Computed values

Within MACE-MPA-0 (machine-learned potential), ScIn₂Cu₃O₆ (P3̄m1) is found to have an average volume per atom of 14 A^3/atom. Cu₂S (Pn3̄m) ((001) biaxial strain, ε = +1.5%) was studied in DFT-PBEsol, where its average volume per atom equals 20 A^3/atom. Experimentally, unstrained Cu2S (P43212) has a volume of 15.02 Å³/atom (diffraction).